With WC, we obtain for Heusler NbNi2Ga (space group Fm-3m, No. 225) a density of electronic states g(E) within roughly 0.2 eV on either side of the Fermi level of 0.606 states/eV per atom and an average Fermi velocity of 3.244 10⁵ m/s.

Calculations on Mn2CoGa (space group F-43m, No. 216) with OFR2 (remark: doubtful: the run may have ended in a false, metastable or unconverged electronic or spin state) yield a density of electronic states g(E) within roughly 0.2 eV on either side of the Fermi level of 0.764 states/eV per atom, an average Fermi velocity of 2.937 10⁵ m/s, a spin polarization near the Fermi level of -33.63 % and a largest local spin magnetic moment μ_spin of 3.422 Bohr magnetons.

Calculations on Sc2S (space group P-3m1, No. 164) (+3.6% uniaxial strain along [1-100]) with HSE06 yield a density of electronic states g(E) within roughly 0.2 eV on either side of the Fermi level of 0.798 states/eV per atom, an average Fermi velocity of 2.872 10⁵ m/s, an E(ε) − E(0) of 7.391 meV atom⁻¹ and a tension-positive uniaxial stress of 3.877 GPa.

Calculations on CaCu5-type SrPt5 (+2.4% biaxial strain in the (10-10) plane) with r2SCAN yield a density of electronic states g(E) within roughly 0.2 eV on either side of the Fermi level of 0.603 states/eV per atom, an E(ε) − E(0) of 19.67 meV atom⁻¹ and an average in-plane stress (σxx + σyy)/2 (tensile > 0) of 6.859 GPa.

With HSE06, we obtain for SrPt2Zn3 (space group P6/mmm, No. 191) a density of electronic states g(E) within roughly 0.2 eV on either side of the Fermi level of 0.322 states/eV per atom, a G_Hill of 42.14 GPa, an isotropic Young's modulus in the Voigt–Reuss–Hill (VRH) scheme of 110.3 GPa, an elastic tensor component C11 of 133.5 GPa, an elastic tensor component C12 of 51.60 GPa and an elastic tensor component C13 of 83.08 GPa.

Calculations on YPt2Zn (space group P4/mmm) with AM05 yield a density of electronic states g(E) within roughly 0.2 eV on either side of the Fermi level of 0.442 states/eV per atom and an average Fermi velocity of 6.120 10⁵ m/s.

Calculations on Sc4AsP2Te (space group Cmmm) with LDA yield a density of electronic states g(E) within roughly 0.2 eV on either side of the Fermi level of 0.275 states/eV per atom.

With HSE06, we obtain for LaPdAl (space group P-6m2, No. 187) a density of electronic states g(E) within roughly 0.2 eV on either side of the Fermi level of 0.642 states/eV per atom and an average Fermi velocity of 5.407 10⁵ m/s.

Calculations on L21 MnCo2Ge (at 7.5 GPa) with HSE06 yield a density of electronic states g(E) within roughly 0.2 eV on either side of the Fermi level of 0.311 states/eV per atom, a spin polarization near the Fermi level of 7.32 % and a largest local spin magnetic moment μ_spin of 3.560 Bohr magnetons. When MnCo2Ge (Fm-3m) at ambient pressure is measured, the ordered moment is 3.25 μB (for Mn, XMCD).

Calculations on NbWS2Te2 (space group P-6m2, No. 187) with HLE17 yield a density of electronic states g(E) within roughly 0.2 eV on either side of the Fermi level of 0.888 states/eV per atom.

With r2SCAN, we obtain for VWIrCu (space group Pmmm, No. 47) a density of electronic states g(E) within roughly 0.2 eV on either side of the Fermi level of 0.564 states/eV per atom, an average Fermi velocity of 4.657 10⁵ m/s, an intraband plasma frequency ωp (isotropic average) of 5.608 eV and a ρ0λ averaged over transport directions of 9.265 10⁻¹⁶ Ω m².

With HSE06, we obtain for Ru2IrNi2Al5 (space group P4mm) (+3% uniaxial strain along [100], other dimensions held) a density of electronic states g(E) within roughly 0.2 eV on either side of the Fermi level of 0.267 states/eV per atom.